DFT results

Calculations on tetragonal O3SrZr (+1.6% strain applied along the [001] axis) with BLYP yield a calculated min. direct gap of 3.560 eV.
With HSE06@PBE, we obtain for Pb2ZnO3 (C2/m) (on the lattice of Sn2ZnO3) a calculated min. direct gap of 2.286 eV.
Calculations on 4H-CSi (P6_3mc, #186) ((0001) biaxial strain, ε = +1.6%) with RPBE yield a calculated min. direct gap of 3.365 eV. In the lab, unstrained CSi (3C, F-43m) shows a smallest direct gap of 6.0 eV (298 K).
Calculations on GeO8Si3 (Immm, #71) with WC yield a calculated min. direct gap of 3.381 eV.
With mBJ, we obtain for Ge2MgO6Zn (R3, #146) (+1.2% strain applied along the [11-20] axis) a calculated min. direct gap of 4.873 eV.
Calculations on BaHfO6SrTi (F-43m, #216) with HSE06 yield a calculated min. direct gap of 4.016 eV.
With WC, we obtain for elpasolite AlF6K2Na ((110) biaxial strain, ε = +3%) a calculated min. direct gap of 6.834 eV.
With PBE0, we obtain for AlN3ScY (Amm2, #38) (external pressure of 4 GPa) a calculated min. direct gap of 2.266 eV.
Calculations on MgO2Zn (P3m1, #156) ((0001) biaxial strain, ε = +0.5%) with r2SCAN yield a calculated min. direct gap of 2.409 eV. Experiment gives MgO2Zn (alloy, P63mc) a band gap of 4.5 eV (film).
With PBEsol, we obtain for a two-dimensional crystal of Bi2GeTe4 (ε_biax = +1% in plane) a calculated min. direct gap of 0.588 eV.
With HSE06@PBE, we obtain for AgLaOS (P4/nmm, #129) a calculated min. direct gap of 2.513 eV.
Calculations on γ-InSe with LDA (remark: doubtful: the gap is so narrow that the bands may be crossed or inverted) yield a calculated min. direct gap of 0.091 eV. In experiments on InSe (R3m), the smallest direct gap is 1.35 eV (rhombohedral).
With HSE06@PBE, we obtain for a two-dimensional crystal of Se2W (using the WS2 cell parameters) a calculated min. direct gap of 2.706 eV.
Calculations on ZrTiS3Se (P3m1) (+5.4% shear strain between [1-100] and [0001]) with HSE06 yield a calculated min. direct gap of 0.940 eV.
Calculations on AlAs4Ga3 (Pm, #6) (+4.5% shear, axes [001] and [100]) with GW (G0W0@PBEsol) yield a calculated min. direct gap of 0.853 eV. When Ga0.75Al0.25As (alloy, F-43m) is measured, the band gap is 1.81 eV (film, 300 K, direct, reflectivity).
With PBEsol, we obtain for O6SnTiZn2 (R3, #146) a calculated min. direct gap of 2.675 eV.
Calculations on AlAs3In2 (I-4m2, #119) (-1% strain applied along the [110] axis) with HSE06@PBE yield a calculated min. direct gap of 0.910 eV.
Calculations on SSeTe2Zn4 (P-42m, #111) with r2SCAN0 yield a calculated min. direct gap of 2.866 eV.
With HSE06@PBE, we obtain for a two-dimensional crystal of MoS4W (ε_biax = +0.5% in plane) a calculated min. direct gap of 2.209 eV.
With HSE06@PBE, we obtain for MgS (P6_3mc, #186) (uniaxially strained by -1.5% along [1-100], zero transverse strain) a calculated min. direct gap of 4.446 eV.
Calculations on Pb2SiN2Cl2 (C2/m) (at 2 GPa) with r2SCAN+rVV10 yield a calculated min. direct gap of 3.045 eV.
Calculations on GaPO4 (I-4) with PW91 yield a calculated min. direct gap of 5.138 eV. In the lab, GaPO4 (P3121) shows a band gap of 7.1 eV.
With revPBE, we obtain for Cd2S2SeZn (Imm2, #44) (uniaxially strained by -3.6% along [010], zero transverse strain) a calculated min. direct gap of 1.290 eV.
Calculations on Br3Sb (C2/m, #12) with HSE06@PBE yield a calculated min. direct gap of 2.861 eV.